Computed values

Li3HgTl2 (P-3m1)
functional: a learned potential, quasi-harmonic to first order, on a structure that the potential relaxed and DFT didn't
mean linear thermal expansivity at 300 K calculated with a machine-learned force field (MLFF): 33.7 ppm/°C
Grüneisen parameter γ at 300 K (MLIP): 1.69
MLIP-predicted isochoric thermal pressure coefficient at 300 K: 3.43 MPa/K
linear thermal expansion coefficient along the a axis at 300 K from a machine-learning potential: 32.8 ppm/°C
coefficient of thermal expansion in the b direction at 300 K calculated with a machine learning interatomic potential: 32.8 ppm/°C
αc (300 K, MLIP): 35.4 ppm/°C

TlSrI₃ (R-3)
functional: r²SCAN+rVV10
computed energy band gap: 3.6 eV

AuBe (Pm-3m)
functional: r²SCAN
volume: 13 Å^3/atom
expt.: AuBe (P213): volume = 12.71 Å³/atom (diffraction)

LiYZn₂ (Fm-3m)
functional: PBEsol
theoretical density: 5.14 g/cc
DOS at the Fermi level: 0.48 per eV per atom

K₂CuSb (Cmcm)
functional: DD-r²SCANH with spin-orbit coupling
DD-r2SCANH minimum direct gap minus fundamental gap: 0.19 eV

MgCrMoO₄ (C2)
functional: HSE06
ΔHf: -2.3 eV per atom

MgBC (P6₃/mmc)
functional: PBEsol
net magnetic moment μ: 0.0 μB/atom

Li2AgBiSe3 (Cc)
functional: r²SCAN+rVV10
ΔHf: -0.7 eV per atom

ordered SnAs₀.₅P₀.₅ (R3m)
functional: rev-vdW-DF2
theoretical density: 5.10 g/cc
E_hull (compound itself excluded from the hull): 101 meV per atom
DOS at the Fermi level: 0.09 per eV per atom

CaSnH (P4/nmm)
functional: linear response in PBEsol
λep: 0.40

KLi3Nb4O12 (R3)
functional: r²SCAN+rVV10
volume: 11 Å^3/atom

Cs₂(NH₂)F (Cm)
functional: r²SCAN
ΔHf: -1.2 eV per atom

MgBe2As2 (P-3m1)
functional: r²SCAN, of the electrons alone, at long wavelengths
RI: 3.065
Δn: 0.016

LaInSb₂ (Cmcm)
functional: r²SCAN
electrical resistivity due to phonon scattering at 300 K along the least resistive direction: 14.93 μΩ·cm
resistivity anisotropy ρ_max/ρ_min: 53.35
Ziman resistivity ρe-ph at T = 77 K (r²SCAN): 6.85 μΩ·cm
temperature coefficient of the phonon-limited resistivity at 300 K in r2SCAN: 0.34 % per K
Drude relaxation time at 300 K (r2SCAN): 8.6 fs
intraband plasma energy at the r2SCAN level: 4.22 eV

CsTlBi₂S₄ (Pm)
functional: r²SCAN+rVV10
volume: 29 Å^3/atom

Pb₄Er₄HgTe₁₁ (C2/m)
functional: PBEsol
theoretical density: 8.05 g/cc

Pd₃Hg₂S₂ (R-3m)
functional: r²SCAN
net magnetic moment μ: 0.0 μB/atom

PtAu₂Al₆ (I4/mmm)
functional: r²SCAN, from the optical spectrum
Drude plasma frequency: 7.68 eV

Cs₂B₄O₇ (Fdd2)
functional: r²SCAN
r2SCAN high-frequency relative permittivity: 2.46

HgBr (I4/mmm)
functional: r²SCAN+D4
ΔHf: -0.5 eV per atom
expt.: formation enthalpy = -206.7 kJ/mol for Hg2Br2 (298 K)

YScSb2 (P4/mmm)
functional: r²SCAN
volume: 28 Å^3/atom

GaSe (P-6m2)
functional: r²SCAN+rVV10
ΔHf: -0.7 eV per atom
expt.: formation enthalpy = -159 kJ/mol (298 K)

Sr2BeN2 (I4/mmm)
functional: r²SCAN+rVV10
volume: 17 Å^3/atom

Pb₂GeS₄ (P2₁)
functional: r²SCAN
high-frequency relative permittivity: 7.78

UFeB₂ (Pnma)
functional: r²SCAN
net magnetic moment μ: 0.4 μB/atom

SrNb6O (P4/nmm)
functional: r²SCAN+rVV10, from the Fermi surface
direction-averaged plasma frequency: 4.54 eV

Na₂Ge(BO₃)₂ (R-3m)
functional: r²SCAN
net magnetic moment μ: 0.0 μB/atom

TlLu₂Te₆ (I4/mmm)
functional: r²SCAN
width of the energy window where the principal components of Re ε differ in sign: 1.78 eV
C* value in CIELAB colour space: 22
CIE L*: 68
colour coordinate a*: 20
b*: 9
minimum plasma energy over polarizations: 0.25 eV

zircon-type LuVO4 (I41/amd)
functional: r²SCAN
net magnetic moment μ: 0.0 μB/atom

AcRhF₆ (R-3)
functional: r²SCAN
theoretical density: 7.21 g/cc
E_hull (compound itself excluded from the hull): 1 meV per atom
cohesive energy: 4.97 eV per atom

TiSi₂ (I4/mmm)
functional: r²SCAN
theoretical density: 4.09 g/cc
E_hull (compound itself excluded from the hull): 230 meV per atom
cohesive energy: 4.99 eV per atom
DOS at the Fermi level: 0.50 per eV per atom
expt.: TiSi2 (Fddd): density = 4.07 g/cm³

AuCu3-type LaSn₃
functional: r²SCAN+rVV10
theoretical density: 7.55 g/cc
E_hull (compound itself excluded from the hull): -9 meV per atom
cohesive energy: 4.27 eV per atom
DOS at the Fermi level: 0.70 per eV per atom